Computed values

MACE-MPA-0 (machine-learned potential) run on SnZn6O7 [Imm2] (remark: without LO-TO splitting) finished: highest-frequency Γ mode without LO–TO splitting = 492 cm^-1
PBE+U run on EuRe2AlC [Cmcm] finished: V/N = 17.0 Å³ per atom
PBE run on rhombohedral BiFeO₃ [R3c] finished: maximum spin magnetic moment on a single atom = 3.464 μ_B; vs measured: ordered moment = 3.9 μB (for Fe, give or take 0.2, including the spin that spreads onto neighbouring oxygen, at 5 K, by inelastic neutron scattering, on a single crystal)
PBE+D3(BJ) run on monoclinic Sn₃PtS₈ [C2/m] finished: calculated band gap Eg = 0.96 eV